| Compound | Symmetry | Method | MLIP-relaxed volume (no DFT relaxation) [Å^3/atom] | E_f (MLIP energy and geometry, not DFT-relaxed) [eV/atom] | Machine-learned force field energy above the hull of competing phases (MLFF-optimised geometry, not optimised by DFT) [meV atom⁻¹] | experiment |
|---|---|---|---|---|---|---|
| Ta19C20 | I4/m | a learned potential, on a structure that the potential relaxed and DFT didn't | 11.21 | -0.647 | 70 | - |
| SrLi2Br4 | C2/m, No. 12 | a learned potential, on a structure that the potential relaxed and DFT didn't | 29.68 | -2.039 | 42 | - |
| Ti3SiB5 | P-3m1, No. 164 | a learned potential, on a structure that the potential relaxed and DFT didn't | 9.60 | -0.883 | 74 | - |
| Ti4O4N | I4/m | a learned potential, on a structure that the potential relaxed and DFT didn't | 10.03 | -2.692 | 66 | - |
| Ti5B2C3 | Cmmm, No. 65 | a learned potential, on a structure that the potential relaxed and DFT didn't | 10.36 | -0.883 | 37 | - |
| SnTcMo2Na3SbAs | P21/m, No. 11 | a learned potential, on a structure that the potential relaxed and DFT didn't | 22.16 | -0.197 | 141 | - |
| Sc8BiTe7 | P-6m2, No. 187 | a learned potential, on a structure that the potential relaxed and DFT didn't | 25.24 | -1.254 | -2 | - |
| Zr2MgO3 | R-3m, No. 166 | a learned potential, on a structure that the potential relaxed and DFT didn't | 11.05 | -2.821 | 168 | - |
| CsPt2Ge | I4/mcm | a learned potential, on a structure that the potential relaxed and DFT didn't | 29.24 | -0.115 | 178 | - |
| TiTa2V2C3 | R-3m | a learned potential, on a structure that the potential relaxed and DFT didn't | 11.78 | -0.646 | 51 | - |
| Li3InV2O8 | P1 | a learned potential, on a structure that the potential relaxed and DFT didn't | 13.05 | -2.335 | 52 | - |
| V2Ca2Si3O12 | I41/acd, No. 142 | a learned potential, on a structure that the potential relaxed and DFT didn't | 10.97 | -3.021 | 89 | - |
| magnesium niobate | P-31m, No. 162 | a learned potential, on a structure that the potential relaxed and DFT didn't | 11.46 | -2.886 | 109 | MgNb2O6 (Pbcn): volume = 11.31 Å³/atom (diffraction), formation enthalpy = -2576 kJ/mol (powder, DSC heat of reaction of MgO with Nb2O5) |
| Sr7Cu24ZnO32 | Pmm2 | a learned potential, on a structure that the potential relaxed and DFT didn't | 12.95 | -1.267 | 60 | - |
| Hg2TaHf2N2 | P-3m1, No. 164 | a learned potential, on a structure that the potential relaxed and DFT didn't | 15.70 | -1.006 | 83 | - |
| Al7Mo8Re4N24 | C2/m | a learned potential, on a structure that the potential relaxed and DFT didn't | 9.71 | -0.644 | 80 | - |